Formula, Space group, System, Method, Remark, Result, expt.
BaMgIn3, "I-4m2, no. 119", +0.75% uniaxial strain parallel to [100], r²SCAN, -, unit cell dimension c 12.57 Å; density 5.681 g/cc; mean nearest-neighbor separation 3.076 Å; shortest In nearest-neighbour distance 2.872 Å; longest In–X distance (X = first-shell neighbor) 2.973 Å, -
Pt3CuNiAl3, "I4mm, no. 107", "(100) biaxial strain, ε = +1%", r²SCAN, -, unit cell dimension c 14.65 Å; density 11.57 g/cc; mean nearest-neighbor separation 2.523 Å; shortest Ni nearest-neighbour distance 2.523 Å; longest Ni–X distance (X = first-shell neighbor) 2.857 Å; lattice strain perpendicular to the (100) planes -0.865 %, -
In6GaBi, P4/mmm, +3% biaxial strain in the (100) plane, r²SCAN, -, unit cell dimension c 9.198 Å; density 7.581 g/cc; mean nearest-neighbor separation 3.214 Å; shortest Ga nearest-neighbour distance 3.136 Å; longest Ga–X distance (X = first-shell neighbor) 3.400 Å; lattice strain perpendicular to the (100) planes -4.979 %, -
MgMnCoPt, "P-42m, no. 111", "(100) biaxial strain, ε = +2%", r²SCAN, -, unit cell dimension c 6.297 Å; density 9.622 g/cc; mean nearest-neighbor separation 2.612 Å; shortest Mn nearest-neighbour distance 2.560 Å; longest Mn–X distance (X = first-shell neighbor) 3.304 Å; lattice strain perpendicular to the (100) planes -2.284 %, -
Co3Ga2In2, "R-3m, no. 166", "(10-10) biaxial strain, ε = -0.75%", r²SCAN, -, unit cell dimension c 19.50 Å; density 8.841 g/cc; mean nearest-neighbor separation 2.428 Å; shortest In nearest-neighbour distance 2.543 Å; longest In–X distance (X = first-shell neighbor) 3.202 Å; lattice strain perpendicular to the (10-10) planes 0.699 %, -
WRh2Al, P4/mmm, -1% biaxial strain in the (100) plane, r²SCAN, -, unit cell dimension c 6.905 Å; density 12.63 g/cc; mean nearest-neighbor separation 2.592 Å; shortest W nearest-neighbour distance 2.731 Å; longest W–X distance (X = first-shell neighbor) 2.840 Å; lattice strain perpendicular to the (100) planes 0.639 %, -
RuIn3, "P42/mnm, no. 136", -1.6% uniaxial strain parallel to [100], HSE, -, unit cell dimension c 7.321 Å; density 8.343 g/cc; mean nearest-neighbor separation 2.652 Å; shortest In nearest-neighbour distance 2.620 Å; longest In–X distance (X = first-shell neighbor) 2.795 Å; average Poisson strain 0.516 %, "unstrained RuIn3 (P42/mnm): a = 6.995, c = 7.236 Å (powder X-ray diffraction)"
Co3CuAl4, "P4/mmm, no. 123", +2.4% uniaxial strain parallel to [100], r²SCAN, -, unit cell dimension c 11.57 Å; density 6.159 g/cc; mean nearest-neighbor separation 2.466 Å; shortest Cu nearest-neighbour distance 2.553 Å; longest Cu–X distance (X = first-shell neighbor) 2.963 Å; average Poisson strain -0.724 %, -
TeSe, "P63mc, no. 186", -, GGA-PBEsol, doubtful, unit cell dimension c 9.390 Å, -
chalcopyrite zinc germanium diarsenide, "I-42d, no. 122", +1.6% uniaxial strain parallel to [100], HSE, -, unit cell dimension c 11.15 Å; density 5.228 g/cc; mean nearest-neighbor separation 2.450 Å; shortest As nearest-neighbour distance 2.441 Å; longest As–X distance (X = first-shell neighbor) 2.474 Å; average Poisson strain -0.482 %, "unstrained ZnGeAs2 (I-42d): a = 5.671, c = 11.153 Å (experimental value quoted from earlier work); unstrained ZnGeAs2 (chalcopyrite, I-42d): density = 5.32 g/cm³"
Ti4O5, I4/m, +2% biaxial strain in the (100) plane, r²SCAN, -, unit cell dimension c 4.226 Å; density 4.882 g/cc; mean nearest-neighbor separation 2.044 Å; shortest O nearest-neighbour distance 2.006 Å; longest O–X distance (X = first-shell neighbor) 2.141 Å; lattice strain perpendicular to the (100) planes -1.528 %, "unstrained Ti4O5 (tetragonal, I4/m): a = 6.632, c = 4.156 Å (phase stable below 720 C, X-ray diffraction)"
SiSe2 (silicon(IV) selenide), "P-3m1, no. 164", -, r2SCAN+D3(BJ), doubtful: two programs disagree under rev-vdW-DF2, unit cell dimension c 6.155 Å, -
Ga2Al5P4As3, "R3m, no. 160", "(10-10) biaxial strain, ε = +1.5%", HSE, -, unit cell dimension c 68.38 Å; density 3.375 g/cc; mean nearest-neighbor separation 2.405 Å; shortest As nearest-neighbour distance 2.432 Å; longest As–X distance (X = first-shell neighbor) 2.483 Å; lattice strain perpendicular to the (10-10) planes -0.881 %, -
ordered NaSe0.5S0.5, "P63mc, no. 186", "(10-10) biaxial strain, ε = +1.6%", HSE, -, unit cell dimension c 10.69 Å; density 2.676 g/cc; mean nearest-neighbor separation 2.604 Å; shortest S nearest-neighbour distance 2.287 Å; longest S–X distance (X = first-shell neighbor) 2.287 Å; lattice strain perpendicular to the (10-10) planes -1.075 %, -
ordered Si0.5Ge0.5, "P-4m2, no. 115", "(100) biaxial strain, ε = +0.5%", HSE, -, unit cell dimension c 11.13 Å; density 3.890 g/cc; mean nearest-neighbor separation 2.394 Å; shortest Ge nearest-neighbour distance 2.405 Å; longest Ge–X distance (X = first-shell neighbor) 2.444 Å; lattice strain perpendicular to the (100) planes -0.199 %, -
LaTlS2, "R-3m, no. 166", "P2/m ordered phase, 50% dissimilar pairs", r²SCAN, -, unit cell dimension c 21.11 Å; density 5.749 g/cc; mean nearest-neighbor separation 3.004 Å, -
HfZr4Zn, "P4/mmm, no. 123", "(100) biaxial strain, ε = -0.75%", r²SCAN, -, unit cell dimension c 12.41 Å; density 7.852 g/cc; mean nearest-neighbor separation 3.031 Å; shortest Zn nearest-neighbour distance 2.898 Å; longest Zn–X distance (X = first-shell neighbor) 3.245 Å; lattice strain perpendicular to the (100) planes 0.749 %, -
Ti4W5, "I4/mmm, no. 139", +3.6% uniaxial strain parallel to [100], r²SCAN, -, unit cell dimension c 3.128 Å; density 12.54 g/cc; mean nearest-neighbor separation 2.710 Å; shortest W nearest-neighbour distance 2.693 Å; longest W–X distance (X = first-shell neighbor) 3.144 Å; average Poisson strain -1.112 %, -
La3YIn4, "P4/mmm, no. 123", +1.5% uniaxial strain parallel to [100], r²SCAN, -, unit cell dimension c 15.71 Å; density 6.704 g/cc; mean nearest-neighbor separation 3.360 Å; shortest In nearest-neighbour distance 3.255 Å; longest In–X distance (X = first-shell neighbor) 4.099 Å; average Poisson strain -0.622 %, -
La2NiGa10, I4/mmm, +2% biaxial strain in the (100) plane, r²SCAN, -, unit cell dimension c 26.60 Å; density 6.850 g/cc; mean nearest-neighbor separation 2.620 Å; shortest Ni nearest-neighbour distance 2.487 Å; longest Ni–X distance (X = first-shell neighbor) 2.548 Å; lattice strain perpendicular to the (100) planes -1.877 %, "unstrained La2NiGa10 (Ce2NiGa10 type, I4/mmm): a = 4.292, c = 26.41 Å"
Tl2NbO3F, "I4mm, no. 107", -0.5% uniaxial strain parallel to [100], r²SCAN, -, unit cell dimension c 15.23 Å; density 7.979 g/cc; mean nearest-neighbor separation 2.214 Å; longest Nb–X distance (X = first-shell neighbor) 2.230 Å; average Poisson strain 0.181 %, -
ZrSeS, "P-4m2, no. 115", +1% uniaxial strain parallel to [100], r²SCAN, -, unit cell dimension c 10.59 Å; density 4.408 g/cc; mean nearest-neighbor separation 2.601 Å; shortest Zr nearest-neighbour distance 2.547 Å; longest Zr–X distance (X = first-shell neighbor) 2.726 Å; average Poisson strain -0.219 %, -
Ta2WCo9, "R3m, no. 160", "(10-10) biaxial strain, ε = +0.5%", r²SCAN, -, unit cell dimension c 18.59 Å; density 12.85 g/cc; mean nearest-neighbor separation 2.460 Å; shortest Ta nearest-neighbour distance 2.540 Å; longest Ta–X distance (X = first-shell neighbor) 2.603 Å; lattice strain perpendicular to the (10-10) planes -0.359 %, -
rhombohedral potassium metaniobate, -, "(10-10) biaxial strain, ε = -1%", GGA-PBEsol, -, unit cell dimension c 6.875 Å; density 4.703 g/cc; mean nearest-neighbor separation 2.070 Å; shortest O nearest-neighbour distance 1.875 Å; longest O–X distance (X = first-shell neighbor) 2.166 Å; lattice strain perpendicular to the (10-10) planes 1.113 %, "unstrained KNbO3 (distorted perovskite, Amm2): density = 4.62 g/cm³"
NbTe4, P4/mcc, -0.75% biaxial strain in the (100) plane, r²SCAN, -, unit cell dimension c 6.887 Å; density 6.704 g/cc; mean nearest-neighbor separation 2.894 Å; shortest Te nearest-neighbour distance 2.890 Å; longest Te–X distance (X = first-shell neighbor) 2.974 Å; lattice strain perpendicular to the (100) planes 0.411 %, "unstrained NbTe4 (tP10 subcell, P4/mcc): a = 6.499, c = 6.837 Å (subcell of the true structure)"
CuInSn2O6, "R3, no. 146", +2% uniaxial strain parallel to [11-20], r²SCAN, -, unit cell dimension c 14.64 Å; density 6.803 g/cc; mean nearest-neighbor separation 2.051 Å; shortest In nearest-neighbour distance 2.136 Å; longest In–X distance (X = first-shell neighbor) 2.305 Å; average Poisson strain -0.713 %, -
Zr2OsCo, "R-3m, no. 166", "(110) biaxial strain, ε = -3%", GGA-PBEsol, not the ground state, unit cell dimension c 11.22 Å; density 11.20 g/cc; mean nearest-neighbor separation 2.692 Å; shortest Os nearest-neighbour distance 2.700 Å; longest Os–X distance (X = first-shell neighbor) 2.803 Å; lattice strain perpendicular to the (110) planes 3.146 %, -
Ge3S4Te2, P3m1, +0.5% biaxial strain in the (0001) plane, r2SCAN+D3(BJ), doubtful, unit cell dimension c 19.27 Å, -
CO2 (carbon dioxide), "P42/mnm, no. 136", -, r2SCAN+rVV10, -, unit cell dimension c 4.602 Å; density 1.805 g/cc; mean nearest-neighbor separation 1.160 Å, "CO2 (dry ice, Pa-3): density = 1560 kg/m³"
BaScGeF, "P4/nmm, no. 129", -, r²SCAN, doubtful, unit cell dimension c 9.282 Å, -
HgInGa4Se8, P-42m, -, GGA-PBEsol, doubtful, unit cell dimension c 11.55 Å, -
Nb5Se4, "I4/m, no. 87", "(110) biaxial strain, ε = +1%", r²SCAN, -, unit cell dimension c 3.483 Å; density 7.511 g/cc; mean nearest-neighbor separation 2.644 Å; shortest Se nearest-neighbour distance 2.621 Å; longest Se–X distance (X = first-shell neighbor) 2.875 Å; lattice strain perpendicular to the (110) planes -0.808 %, "unstrained Nb5Se4 (I4/m): c = 3.452 Å (298 K, powder X-ray diffraction)"